DFT results

Task: estimate the r²SCAN+rVV10 result for C8H13NO3S (space group P2_1).
Answer: second-order elastic constant C11 21.5 GPa, second-order elastic constant C12 12.7 GPa, second-order elastic constant C13 4.0 GPa, second-order elastic constant C22 18.8 GPa, second-order elastic constant C23 7.8 GPa and second-order elastic constant C33 36.2 GPa

Q: What does r²SCAN give for Cl1 Ga1 O3 Sr2 (space group P4/nmm)?
A: The bulk elastic modulus is 71 GPa.

Q: What does r²SCAN+rVV10 give for Cu1 I1 Te2 (space group P2_1/c)?
A: The cell volume per atom is 31.4 Å^3/atom.
Measurements on it find a volume of 30.99 Å³/atom (diffraction).

Q: What does r²SCAN+rVV10 give for Al1 P1 S4 (space group P-1)?
A: The average Bader charge of Al is 2.35 e, the average Bader charge of P is 1.59 e and the average Bader charge of S is -0.98 e.

Task: estimate the r²SCAN+rVV10 result for NH4HPO3F (space group P-1).
Answer: shortest H–O bond length 1.01 Å, shortest N–H bond length 1.02 Å, shortest P–O bond length 1.49 Å and shortest P–F bond length 1.58 Å

Q: What does r²SCAN give for F7 La1 Rh1 (space group P2_1/c)?
A: The G is 22.9 GPa, the modulus of elasticity in tension is 57.4 GPa, the Poisson's coefficient ν is 0.25, the mass per unit volume is 4.42 g cm⁻³, the inverse volume compressibility is 35.2 GPa and the universal anisotropy index A^U is 3.7.

Q: What does r²SCAN give for Ca2PaRh2 (space group C2/c)?
A: The avg. Im ε_inter for λ from 800 to 2500 nm is 26.

Q: What does r²SCAN give for Al8 Ni4 Zr1 (space group I4/mmm)?
A: The cell volume per atom is 13.7 Å^3/atom.

Task: estimate the r²SCAN result for BaSr2In2O6 (space group I4/mmm).
Answer: mass per unit volume 5.84 g cm⁻³

Q: What does r²SCAN+rVV10 give for Ce2 Mg1 Rb3 S6 (space group C2/m)?
A: The mean Bader basin volume V_Bader of Rb is 27.5 Å³, the mean Bader basin volume V_Bader of Ce is 19.3 Å³, the mean Bader basin volume V_Bader of Mg is 6.4 Å³ and the mean Bader basin volume V_Bader of S is 33.4 Å³.

Task: estimate the r²SCAN+U+rVV10 result for NiRe2O8·4H2O (space group P-1).
Answer: effective mass mn* for electrons 2° away from [1−1−1] 1.5 mₑ, effective mass mn* for electrons 15° away from [11−1] 9.1 mₑ and effective mass mn* for electrons 15° away from [1−11] 34 mₑ

Q: What does r²SCAN+rVV10 give for Cl6 Hg1 Tl4 (space group P4/mnc)?
A: The mean Bader basin volume V_Bader of Tl is 28.5 Å³, the mean Bader basin volume V_Bader of Hg is 19.9 Å³ and the mean Bader basin volume V_Bader of Cl is 28.6 Å³.

Task: estimate the r²SCAN result for In1 Ni4 Zn3 (space group R-3m).
Answer: 450 nm reflectance 32 %, 550 nm reflectance 52 %, 633 nm reflectance 58 % and 650 nm reflectance 58 %

Task: estimate the r²SCAN result for Co2 Mg1 Sc3 (space group P4/mmm).
Answer: Sc 3d orbital occupancy per atom 2.0, occupied Sc 3d band center relative to the Fermi level -1.59 eV, Co 3d orbital occupancy per atom 7.9 and occupied Co 3d band center relative to the Fermi level -1.91 eV

Q: What does r²SCAN give for Fe1 Ni5 Pd2 (space group I4/mmm)?
A: The shortest Fe–Ni bond length is 2.46 Å, the Ni–Ni nearest-neighbor distance is 2.46 Å and the Pd–Pd nearest-neighbor distance is 2.60 Å.

Task: estimate the r²SCAN result for Au1 Ge3 Ir4 La2 (space group P-4m2).
Answer: density of states at the Fermi level 0.48 per eV per atom

Task: estimate the r²SCAN+rVV10 result for C14H13F2N3O2S (space group P-1).
Answer: calculated minimum direct energy gap 2.15 eV

Task: estimate the r²SCAN result for Ga1 Ru1 Zr1 (space group P-62m) (remark: metallic, and in good metals electrons carry most of the heat).
Answer: electronic thermal conductivity at 300 K from the Wiedemann–Franz law (PBEsol) 10 W/mK, Pugh's ductility index (B/G) 1.81, compressional wave velocity 5.96 km/s, shear wave velocity 3.36 km/s, mean sound velocity vm 3.73 km/s, ΘD 437 K and κL,min 1.1 W/mK

Q: What does r²SCAN give for β-RbNdMo2O8?
A: The mh* along c is 2.1 mₑ and the mh* (∥ a) is 4.8 mₑ.

Task: estimate the r²SCAN result for Ag3 Al4 Zn4 (space group P-1).
Answer: bulk elastic modulus 90 GPa

Task: estimate the r²SCAN result for WMo2 (space group P-1).
Answer: real part of the dielectric function at 633 nm 4.6 and ε″(633 nm) 31

Q: What does r²SCAN+U give for Ge2 Mn1 O6 Zn1 (space group C2/c)?
A: The AFM ordering temperature (TN) is 5.7 K, the TMF is 8.3 K, the Curie–Weiss temperature is -4.2 K, the energy width of the spin-wave spectrum is 1.1 meV, the maximum magnon velocity is 0.47 km/s and the smallest spin wave velocity is 0.21 km/s.

Q: What does r²SCAN give for pure-silica chabazite (SiO2)?
A: The G is 16.1 GPa, the modulus of elasticity in tension is 44.7 GPa, the Poisson's coefficient ν is 0.39, the mass per unit volume is 1.51 g cm⁻³, the inverse volume compressibility is 64.5 GPa and the universal anisotropy index A^U is 1.7.
In the lab, SiO2 (amorphous) shows a Poisson's ratio of 0.17 (glass). In the lab, SiO2 (amorphous, fused quartz) shows a Young's modulus of 73 GPa. In the lab, SiO2 (amorphous, fused silica) shows a shear modulus of 31.2 GPa (listed as c44 of the isotropic solid). In the lab, SiO2 (hexagonal quartz-like) shows a density of 2.65 g/cm³. In the lab, SiO2 (phase not stated) shows a bulk modulus of 38 GPa (silica).

Q: What does r²SCAN+rVV10 give for Sb1 Te1 Y1 (space group I4/mmm)?
A: The G is 39.0 GPa, the modulus of elasticity in tension is 97.9 GPa, the Poisson's coefficient ν is 0.26, the mass per unit volume is 6.67 g cm⁻³, the inverse volume compressibility is 66.4 GPa and the universal anisotropy index A^U is 0.68.